First-principles data

* Hf2ZrIrAu2Al3 (Amm2), (010) surface, 5.8 Å film: GGA-PBEsol work function Φ 3.70 eV
* ScGaAlN3 (P63mc, hexagonal), neutral Sc-on-Ga antisite defect, relative to the pure elements, supercell of 36 atoms: rVV10 (remark: doubtful: it includes the strain energy of another functional's geometry) formation enthalpy -2.33 eV
* Sr2GeN2 (Cmce, orthorhombic), (110) surface, 7.3 Å thick film: GGA-PBEsol electron affinity χ 2.07 eV
* CsBr (P63/mmc), (11-20) surface, 12.4 Å film: r²SCAN calculated bandgap 4.32 eV; vs experimental value: bulk CsBr (Pm-3m): band gap 7.3 eV
* pseudobrookite-type Al2TiO5, Ta replacing Ti, sublattice concentration 1/6: r²SCAN (remark: doubtful) total magnetization of the cell 1 μB
* PbO2 (Pnnm, orthorhombic), (100) surface, 12.5 Å thick film: MACE-MPA-0 (machine-learned potential) (remark: doubtful) surface energy γ 0.69 J/m^2
* AlN (F-43m, cubic), Na replacing Al, sublattice concentration 1/27: r²SCAN substitutional energy 7.34 eV
* InAl3As3Sb (Amm2), neutral Al vacancy (next to 2 As and 2 Sb), 32-atom cell, from the pure elements: PET-OMat-S (machine-learned potential) formation enthalpy 2.93 eV
* Mg2Sc3Ag3 (C2/m, monoclinic), neutral Sc vacancy defect (next to 8 Ag and 6 Sc), relative to the pure elements, supercell of 32 atoms: r²SCAN formation enthalpy 1.60 eV
* ordered InAs0.25Sb0.75 (I-42m, tetragonal), neutral As-on-Sb antisite defect (site 1 of 2), relative to the pure elements, supercell of 32 atoms: TM (remark: doubtful: it includes the strain energy of another functional's geometry) formation enthalpy -0.09 eV
* Sr2Zn3InAl4 (P-4m2), neutral Al vacancy (site 1 of 3), 30-atom cell, from the pure elements: HSE (remark: doubtful: it includes the strain energy of another functional's geometry) formation enthalpy 1.48 eV
* Zr2PtGe (P21/m), (010) surface, 3.9 Å film: HSE work function Φ 3.79 eV
* PtSbTe (P213, cubic), (001) surface, 6.5 Å thick film: HSE (remark: doubtful: the cells may differ in a second way, such as a distortion that only some of them made, so their differences needn't come from the stated change) density of states within about 0.2 eV of the Fermi energy 0.694 states/eV per atom
* BaZn2SiGeO7 (P21/m): DFT-LDA (remark: doubtful: it includes the strain energy of another functional's geometry) energy relative to the composition-weighted average of BaZn2Si2O7 and BaZn2Ge2O7 in their Cmcm forms 0.420 meV atom⁻¹
* MnN (I4/m), (110) surface, 15.8 Å film: GGA-PBEsol work function Φ 5.38 eV
* MnFe3Co4Ni8 (Pmm2), Al substituting for Ni (site 6 of 8), 6.25% Al: r²SCAN density of states within about 0.4 eV of the Fermi energy 0.598 states/eV per atom, spin polarization near the Fermi level -49.20 %, total magnetization of the cell 48.06 μB, largest atomic spin magnetic moment 3.604 μB
* Fe3CoNi (P4mm): SevenNet-0 (machine-learned potential) volume per atom 11.5 A^3/atom
* Ti2NbWCo2 (I4/mmm): SevenNet-0 (machine-learned potential) volume per atom 14.6 A^3/atom
* Co4NiCu (P3m1): GGA-PBEsol density of states within about 0.4 eV of the Fermi energy 0.921 states/eV per atom, spin polarization near the Fermi level -57.00 %, isotropic shear modulus μ (Hill approximation) 93.43 GPa, VRH Young's modulus 245.3 GPa, second-order elastic constant C11 363.0 GPa, second-order elastic constant C12 184.0 GPa
* Ge4SSe2Te (Pm, monoclinic): r2SCAN+rVV10+SOC orientationally averaged effective hole mass (harmonic average) 1.038 m₀
* SmMnSi (P4/nmm, tetragonal): TM calculated bandgap 0.00 eV
* heazlewoodite-type Ni3Se2, (10-10) surface, 10.3 Å thick film: r²SCAN average nearest-neighbour interatomic distance 2.278 Å, geometric slab thickness excluding atomic radii 9.316 Å, minimum interatomic distance 2.190 Å
* Cs2Li2SeS (P-1, triclinic): TPSS (remark: doubtful: it includes the strain energy of another functional's geometry) energy relative to the composition-weighted average of CsLiSe and CsLiS in their Cmcm forms 1.310 meV atom⁻¹
* ZrTiCoPd, (110) film, about 8 Å thick (on the ordered crystal's own axes): DFT-LDA calculated bandgap 0.00 eV
* Ti5Mo3 (P4/mmm, tetragonal), (110) surface, 11.2 Å thick film: GGA-PBEsol surface energy γ 2.25 J/m^2
* NbOBr2 (P-1, triclinic), 2D sheet, 1L: DFT-LDA ionisation energy 5.78 eV
* LaYRu4 (F-43m, cubic), Pt replacing Ru, sublattice concentration 1/16: HSE (remark: doubtful: it includes the strain energy of another functional's geometry) substitutional energy -1.80 eV
* NbCo2Sn (Pmma, orthorhombic): r²SCAN (remark: doubtful) density of states within about 0.4 eV of the Fermi energy 0.500 states/eV per atom, spin polarization near the Fermi level 56.14 %, largest atomic spin magnetic moment 1.441 μB
* Ba2GeNAs (P21/m, monoclinic), (010) surface, 6.3 Å thick film: r2SCAN+SOC (remark: doubtful: it includes the strain energy of another functional's geometry) surface energy γ 0.46 J/m^2
* MgRuIrGe (F-43m, cubic), Sn replacing Mg, sublattice concentration 1/8: optB88-vdW density of states within about 0.4 eV of the Fermi energy 0.309 states/eV per atom
* Au3Ag4Sn2 (C2/m, monoclinic), (100) surface, 8.9 Å thick film: HSE calculated bandgap 0.00 eV
* MnAu3 (P63/mmc, hexagonal), (0001) surface, 4.7 Å thick film: GGA-PBEsol (remark: not the ground state) magnetic moment 1.13 μB per atom